Computed values

crystal  symmetry  measured  method  remark  ΔH_f [eV atom⁻¹]
SrPbO3  C2/m  SrPbO3 (Pnma): formation enthalpy -949.4 kJ/mol (powder, 298.15 K, isoperibol solution calorimetry in 6M HCl)  WC  doubtful: it includes the strain energy of another functional's geometry  -1.7
ZnPbSn₂S₂Se₂  P2/m, #10  -  r2SCAN-L  -  -0.4
Au₄SnSb  P4/mmm, #123  -  MS-PBEl  doubtful: it includes the strain energy of another functional's geometry  -0.1
SrAl2C2  P-3m1  -  HSE06  doubtful: it includes the strain energy of another functional's geometry  -0.2
Ba₂Zn₃Si  P6̄m2, #187  -  AM05  doubtful: it includes the strain energy of another functional's geometry  -0.2
YCd₅  F4̄3m, #216  -  MACE-MPA-0 (machine-learned potential)  -  -0.1
TaAgPtNi  I4̄m2, #119  -  PBEsol  -  -0.2
Y₂PtAg  Fm3̄m, #225  -  LDA  -  -0.8